First-principles data

When Ge5 Ho2 Ru3 [Ibam] is calculated with r²SCAN, the formation energy is -0.68 eV atom⁻¹.

We ran r²SCAN on Mg2 N4 Si1 Sn1(110) [I-42m] (remark: may be polar) and found that its specific surface energy is 2.30 J m-2.

We ran PBEsol+DMFT at 600 K with U = 6 eV, J = 0.7 eV and a fixed double counting on C2 Ca3 Ni7 [R-3m] (u: 6.0, j: 0.7, double counting: fixed, bands: pbesol, kelvin: 600) and found that its percentage of magnetic-ion-derived states at the poorer edge of the DMFT gap E_g, reported as 0 if E_g is zero or set by a wide band is 0.00 %.

When lithium zinc phosphide [F-43m] is calculated with AFQMC on the volume (with the RPA's size correction), the AFQMC equilibrium volume is 15.55 A^3/atom, the relative change in cell volume on going from DFT to auxiliary-field QMC is 0.5 % and the bulk modulus K calculated with AFQMC is 67 GPa. As measured, it has a volume of 16.08 Å³/atom (diffraction).

We ran HSE on Cs2TiS3 [Cmcm] and found that its computed smallest valence-to-conduction band separation at the same k-point is 2.28 eV and its computed band-gap energy (incl. SOC) is 2.28 eV.

When Au2 Sc2 Sn1(100) [P4/mbm] is calculated with r²SCAN, the workfunction is 4.38 eV.

When TiMoB2 [Pmc21] is calculated with r²SCAN, the volumetric mass density is 6.68 g/cm³, the decomposition energy (negative if stable) is 7 meV per atom, the cohesive energy (E_coh) is 6.53 eV atom⁻¹ and the Fermi-level density of states is 0.16 per eV per atom.

When sodium tetratellurite(-111) [P-1] is calculated with r²SCAN, the specific surface energy is 0.32 J m-2.